Calculated properties

Task: estimate the vdW-DF3-opt2 result for FeB-type TiSi (space group Pnma).
Answer: lattice parameter a 6.502 angstrom, cell length b 3.632 angstrom and c-axis length 4.984 angstrom
When TiSi (Pnma) is measured, a = 6.55, b = 3.64, c = 4.99 Å (published cell of synthetic TiSi, on the paper's own axes).

Task: estimate the revPBE+D3 result for rhombohedral S (space group R-3).
Answer: lattice parameter a 10.470 angstrom and c-axis length 3.970 angstrom
As measured, it has a = 10.9, c = 4.27 Å (rhombohedral).